At the r2SCAN, of the electrons alone, at long wavelengths level, MgO2 (Pa-3) shows a birefringence of 0.000 and a refractive index of 1.688. At the r²SCAN level, L-Mg2NF shows a distance of the first peak above the first inflection of 0.6 eV. At the r²SCAN level, Nb5Bi (P42/mmc) shows a width of the hyperbolic range of photon energy of 0.00 eV, a chroma C* of 3, a lightness L* of 81, a redness a* of 1, a yellowness b* of 3 and a least plasma energy over polarisations of 2.03 eV. At the r²SCAN level, Hf3SiO8 (P-43m) shows a net magnetic moment of 0.00 μB/atom. At the r2SCAN+rVV10 level, the (10-14) surface of GeAs2S6 (R3) shows a surface energy of 0.25 J/m2. In experiments on CaAgSb (Pnma), the volume is 24.75 Å³/atom (diffraction). At the r²SCAN level, CaAgSb (Pnma) shows a volume of 25.0 Å³/atom. According to AMSET without the carriers' screening of phonons (r2SCAN's bands fitted to HSE06's, with spin-orbit coupling), Ag2MgSiSe4 (Pc) (temperature: 600, bands: hse06, carriers: electrons, doping: 19) has a Seebeck coefficient with 10¹⁹ electrons per cm³ at 600 K by AMSET of -185 μV/K, a peak power factor with electrons at 600 K by AMSET of 4.2 μW/(cm K²), a peak power factor with electrons at 600 K by AMSET along the best axis of 4.4 μW/(cm K²), a ratio of the best axis's peak power factor with electrons at 600 K by AMSET to the worst axis's at that doping of 1.1 and a peak figure of merit with electrons at 600 K for an assumed lattice of 0.21. At the r²SCAN level, LaPtAl3 (I4mm) shows a density of 6.75 g/cm³, an energy above competing phases of -17 meV/atom, a cohesive energy of 5.00 eV/atom and a states at Fermi level of 0.48 per eV per atom. According to r²SCAN, the (001) surface of Sc4AsS4 (I4/m) has a work function of 3.79 eV. According to r2SCAN+U, Ca2VO3 (C2/m) has a largest atomic moment of 2.25 μB, a magnetisation of 0.00 T and a lead of parallel spins over the best other order of -89 meV per magnetic atom. At the r²SCAN level, Sc4TaN5 (Immm) shows a volume of 11.1 Å³/atom. According to r²SCAN, rock-salt PaAs has a formation energy of -1.21 eV/atom.